GW (G0W0@PBE) predicts that wurtzite AlN ((0001) in-plane biaxial strain of -0.75%) has a computed smallest direct gap of 6.016 eV. When unstrained AlN (wurtzite, P63mc) is measured, the band gap is 6.28 eV (300 K).
PBEsol predicts that ordered Na$_{0.5}$Li$_{0.5}$NbO$_3$ (R3) ((0001) in-plane biaxial strain of -2.4%) has a hole mass (harmonic mean over directions) of 2.342 m_e, an energy relative to the unstrained cell of 9.615 meV/atom and a mean in-plane stress, positive in tension of -5.516 GPa.
PBE gives HfGe$_5$N$_8$ (I-4) (remark: doubtful) a hole mass (harmonic mean over directions) of 1.002 m_e.
PBEsol gives ordered NiGe$_{0.5}$Si$_{0.5}$ (Pmc2$_1$) ((001) in-plane biaxial strain of +2.4%) a lattice constant a of 3.510 Å, a lattice constant b of 5.763 Å, a lattice constant c of 5.078 Å, a density of 7.052 g/cm³, a mean distance to the nearest neighbour of 2.304 Å and a shortest distance from Ni to its first shell of neighbours of 2.280 Å.
PBE gives 4H-Ge a volume of 24.1 Å³ per atom. When Ge (Fd-3m) is measured, the volume is 22.63 Å³/atom (298 K, diffraction).
PBEsol gives Zr2CB (P4/mmm) (on the lattice of Zr2CN) a bulk modulus of 283 GPa.
LAK predicts that TaVS5 (C2/m) (remark: doubtful: it includes the strain energy of another functional's geometry) has an energy of formation of -0.74 eV per atom.
GW (G0W0@PBEsol) gives AuAlSe$_2$ (Pmn2$_1$) (remark: doubtful: the k-points may have missed a band edge, or a crossing of bands) a computed band gap of 0.88 eV.
LDA gives ordered Cd$_{0.5}$Zn$_{0.5}$S$_{0.5}$Se$_{0.5}$ (R3m) a density of 5.251 g/cm³, a mean distance to the nearest neighbour of 2.375 Å, a lattice constant a of 4.008 Å, a lattice constant c of 19.69 Å and a mean distance from the Zn site to its 4 nearest neighbours of 2.402 Å.
PBEsol gives Hf5Zr2C7 (C2/m) (-2% biaxial strain in the (100) plane) a volume of 12.0 Å³ per atom.
PBEsol gives GeSi7 (R3m) a computed smallest direct gap of 1.252 eV.
r2SCAN predicts that ordered In$_{0.5}$Ga$_{0.5}$As$_{0.25}$P$_{0.75}$ (Imm2) (at p = 0.5 GPa) has a density of states within about 0.2 eV of the Fermi level of 0.319 states/eV per atom.